When the (11-20) facet of trigonal ordered Sc0.5Al0.5N (space group P3m1) (d_slab = 8.3 Å) is calculated with PET-MAD-S 1.6 (machine-learned potential), the E_surf is 1.60 J/m^2.

When tetragonal Ru2AlGe (space group P4/mmm) is calculated with DFT (PBE) (remark: doubtful), the near-Fermi-level density of states (DOS, window half-width ≈ 0.4 eV) is 0.455 states/eV per atom.

When Al substituting for Hg (next to 3 S and 1 Se) in Hg2Zn3S2Se3 (space group Cm) (1 in 6) is calculated with WC (remark: doubtful: it includes the strain energy of another functional's geometry), the substitution energy E_sub is -0.94 eV.

When the point defect V_O^{0} (site 2 of 2) in α-B2O3 (45 atoms/cell) is calculated with DFT (PBEsol), the average outward displacement of the defect's nearest neighbors is -0.293 Å and the maximum host-atom displacement is 0.350 Å.

We ran r2SCAN+D3(BJ) on the (0001) facet of hexagonal Li2MgPb (space group P63/mmc) (d_slab = 13.0 Å) (remark: doubtful: the k-mesh, or the interpolation on it, may be too coarse) and found that its vacuum work function is 2.90 eV.

When a neutral N interstitial in Be5Sc (space group P6/mmm) (36-atom cell) is calculated with DFT-LDA, the near-Fermi-level density of states (DOS, window half-width ≈ 0.4 eV) is 0.245 states/eV per atom.

When the (110) facet of chalcopyrite MgSiAs2 (d_slab = 10.5 Å) is calculated with HSEsol, the calculated E_g^dir is 1.596 eV. Measurements on bulk MgSiAs2 (I-42d) find a band gap of 1.83 eV.

We ran RPBE on the point defect N_i^{0} in AlB2-type TiB2 (24-site supercell, μ_Ti at the Ti-rich limit) (remark: doubtful: it includes the strain energy of another functional's geometry) and found that its energy of formation is 5.23 eV.

We ran HSEsol on orthorhombic ScGaAlN3 (space group Imm2) and found that its calculated bandgap energy is 2.88 eV.

When the point defect V_Sb^{0} (next to 2 Ga and 2 In) in orthorhombic InGa2AlSb4 (space group Pmm2) (32-atom supercell at -1.6% (001) epitaxial strain, {001} in tetragonal indexing) is calculated with DFT (PBEsol), the average outward displacement of the defect's nearest neighbors is -0.221 Å and the maximum host-atom displacement is 0.750 Å.

When the (110) facet of cubic HfCu (space group Pm-3m) (d_slab = 6.8 Å) is calculated with DFT (PBEsol), the E_surf is 1.93 J/m^2.

We ran HSE06 hybrid DFT on the (010) facet of monoclinic ordered Al0.75In0.25N (space group Cm) (d_slab = 8.0 Å) and found that its calculated E_g^dir is 2.728 eV.

When the (11-20) surface of HfNbCN (space group R3m) (9.5 Å film) is calculated with r2SCAN meta-GGA (remark: doubtful: it includes the strain energy of another functional's geometry), the E_surf is 2.98 J/m^2.

When the point defect Al_Ga^{0} in trigonal In2GaAlN4 (space group P3m1) (32 atoms/cell) is calculated with HSE06@PBE, the calculated largest E_g near the Fermi energy is 1.659 eV and the calculated E_LUMO − E_HOMO is 1.659 eV.

When the (001) facet of rock-salt InAs (space group Fm-3m) (d_slab = 8.6 Å) is calculated with PBE+D3(BJ) (remark: doubtful: it includes the strain energy of another functional's geometry), the E_surf is 0.62 J/m^2. In experiments on InAs (F-43m), the surface energy is 0.43 J/m² (single crystal, (110) face, indentation).

We ran r2SCAN meta-GGA on HfZrSe2Te2 (space group P2/m) and found that its near-Fermi-level density of states (DOS, window half-width ≈ 0.2 eV) is 0.081 states/eV per atom.

We ran DFT (PBEsol) on the point defect V_Ca^{0} in tetragonal CaPd2P2 (space group I4/mmm) (25 atoms/cell) and found that its near-Fermi-level density of states (DOS, window half-width ≈ 0.4 eV) is 0.423 states/eV per atom.

We ran DFT (PBE) on the (0001) facet of 4H-Cu (space group P63/mmc) (d_slab = 6.2 Å) (remark: doubtful) and found that its near-Fermi-level density of states (DOS, window half-width ≈ 0.2 eV) is 0.352 states/eV per atom.

When the (100) facet of tetragonal Mo3B2 (space group P4/mbm) (d_slab = 12.1 Å) is calculated with DFT (PBE), the average nearest-neighbor distance is 2.139 Å, the slab thickness between the outermost nuclei is 10.69 Å and the minimum atomic pair distance r_min is 1.798 Å.

When the point defect As_Se in a sheet of SnSeTe (dopant: As, 14.3%) is calculated with PW91, the near-Fermi-level density of states (DOS, window half-width ≈ 0.4 eV) is 0.380 states/eV per atom.

We ran AM05 on the (100) surface of YRu2P2 (space group I4/mmm) (8.0 Å film) and found that its near-Fermi-level density of states (DOS, window half-width ≈ 0.2 eV) is 0.558 states/eV per atom.

We ran r2SCAN meta-GGA on the (100) surface of Cd3SeS2 (space group Imm2) (4.2 Å film) and found that its calculated bandgap energy is 2.42 eV.

When the point defect P_Si (site 3 of 3) in orthorhombic BaSi2 (space group Pnma) (substitution level 1/16) is calculated with SevenNet-0 (machine-learned potential), the substitution energy E_sub is -0.58 eV.

When rhombohedral InGaO3 (space group R3c) is calculated with PET-MAD-S 1.6+D3(BJ) (machine-learned potential), the mean atomic volume is 10.9 A^3/atom. In experiments on InGaO3 (P63/mmc), the volume is 11.42 Å³/atom (diffraction).